At the DFT (r2SCAN) level, the titanium rhodium silicide Ti₃Rh₄Si in Pmma, #51 shows an electrons per atom (filled shells, Ti 3d) of 2.8, a band centre from the Fermi level (filled shells, Ti 3d) of -2.72 eV, an electrons per atom (filled shells, Rh 4d) of 8.3, a band centre from the Fermi level (filled shells, Rh 4d) of -3.44 eV, an electrons per atom (filled shells, Si 3p) of 3.0 and a band centre from the Fermi level (filled shells, Si 3p) of -4.47 eV.
Experiment gives LaRh3 (R-3m) a volume of 18.06 Å³/atom (diffraction). At the DFT (r2SCAN) level, intermetallic LaRh₃ in P6₃/mmc, #194 shows a volume of 18 Å³/atom.
According to DFT (r2SCAN), the magnesium platinum telluride MgPt₅Te in P4/mmm, #123 has an elastic constant (C11) of 253 GPa, an elastic constant (C12) of 142 GPa, an elastic constant (C13) of 152 GPa, an elastic constant (C33) of 240 GPa, an elastic constant (C44) of 69.6 GPa and an elastic constant (C66) of 95.0 GPa.
According to DFT (r2SCAN), Ag₂SiP₂ in I-42d, #122 has a mean Bader charge (Ag) of 0.21 e, a mean Bader charge (Si) of 2.12 e and a mean Bader charge (P) of -1.27 e.
According to DFT (r2SCAN), the thallium osmium tantalum oxide TlOsTaO₆ in Cm, #8 has an electron effective mass of 6.00 m_e.
According to DFT (r2SCAN), ZrMn₆Ge₅Sb in P-6m2, #187 has a quadrupole coupling size (Mn) of 33.8 MHz, a highest NQR line (Mn) of 10.0 MHz, a field gradient Vzz (Sb) of -23.8 ×10²¹ V/m², a field gradient's asymmetry (Sb) of 0.00, a quadrupole coupling size (Sb) of 313 MHz and a highest NQR line (Sb) of 93.8 MHz.
At the DFT (r2SCAN) level, L21 Co₂ZrSn shows a states at the Fermi level per eV per atom of its element (Co 3d) of 0.14, a states at the Fermi level per eV per atom of its element (Zr 4d) of 0.29, a states at the Fermi level per eV per atom of its element (Sn 5s) of 0.006 and a states at the Fermi level per eV per atom of its element (Sn 5p) of 0.10.
According to DFT (r2SCAN), the calcium magnesium platinum germanide Ca₂MgPt₃Ge₄ in P-4m2, #115 has a width of hyperbolic range of 0.00 eV and a mean interband ε2 from 800 to 2500 nm of 28.
At the r2SCAN+rVV10 level, BaSrSiS4 in P21/m shows a distance to the next valence band of 0.04 eV.
In experiments on Ce2RhIn8 (P4/mmm), the bulk modulus is 71.4 GPa (tetragonal Ho2CoGa8 type, powder, 295 K, high-pressure x-ray diffraction). According to DFT (r2SCAN), intermetallic Ce₂RhIn₈ in P4/mmm, #123 has a shear modulus of 41.0 GPa, a Young's modulus of 102 GPa, a Poisson ratio of 0.24, a density of 8.02 g/cm³, a hydrostatic bulk modulus of 66.4 GPa and a universal anisotropy index of 0.01.
According to DFT (r2SCAN), ZrPdZn in P63/mmc has a resistivity times mean free path along worst axis of 12.6 ×10⁻¹⁶ Ω m².
At the r2SCAN+rVV10 level, the francium scandium telluride Fr₂ScTe₃ in Cmcm, #63 shows an absorption of a small sphere in water (400 to 700 nm) of 8.6 μm²/μm³ and an absorption of a small sphere in water (700 to 1350 nm) of 13 μm²/μm³.